Formula, Case, Method, Volume per atom [A^3/atom], experimental value
α-elemental tantalum, +2.4% uniaxial strain parallel to [111], AM05+SOC, 17.7, unstrained Ta (Im-3m): volume = 18.06 Å³/atom (diffraction)